- Ag3Sb in Pm-3m: PBE volume 19.8 Å³ per atom; vs observed: Ag3Sb (Pmm2): volume 18.69 Å³/atom (diffraction)